Computed values

Calculations on C6H6F8O6 [C2/c, monoclinic] (under an applied pressure of 3 GPa) with PET-OMat-S+D3(BJ) (machine-learned potential) yield a volume of 9.2 Å³ per atom. Measurements on C6H6F8O6 (C2/c) at ambient pressure find a volume of 11.06 Å³/atom (293 K, diffraction).
With MACE-MPA-0 (machine-learned potential), we obtain for HfCrCN [P3m1] (remark: not the ground state) an elastic constant C44 of 40.10 GPa, a Poisson's ratio (Hill average) of 0.326, a longitudinal speed of sound in a polycrystal of 5.660 km/s, a transverse speed of sound in a polycrystal of 2.874 km/s and an elastic Debye temperature of 436.4 K.